DFT results

[DFT (r2SCAN)] RbZnSb (space group P63/mmc): density = 4.48 g/cm³, energy above competing phases = -112 meV/atom, cohesive energy = 2.09 eV/atom
[DFT-PBE] RbGdSe2 (rubidium gadolinium selenide) (space group R-3m): magnetic moment = 0.0 μB per atom
[DFT (r2SCAN)] Li5SiN3 (space group Imm2): calculated band gap = 2.9 eV
[DFT (r2SCAN)] intermetallic Li6IrPt2 (space group R-3m): formation energy = -0.4 eV per atom
[DFT (r2SCAN)] SrCrO2 (strontium chromium oxide) (space group I-42d): formation energy = -2.2 eV per atom
[r2SCAN+rVV10] Cs3Sb2Br9 (space group P-3m1): density = 4.40 g/cm³, energy above competing phases = -34 meV/atom, cohesive energy = 2.87 eV/atom
[rev-vdW-DF2] intermetallic Y2RuGa6 (space group Fm-3m): volume = 19 Å³ per atom
[PBEsol+DMFT at 600 K, paramagnetic] double perovskite Sr2NiWO6 (space group I4/m): largest instantaneous local moment along one axis by DMFT = 1.90 μB, paramagnet's largest lasting local moment along one axis by DMFT = 1.9 μB, gap of the paramagnet by DMFT = 2.9 eV; vs observed: band gap 3.17 eV (powder, diffuse reflectance)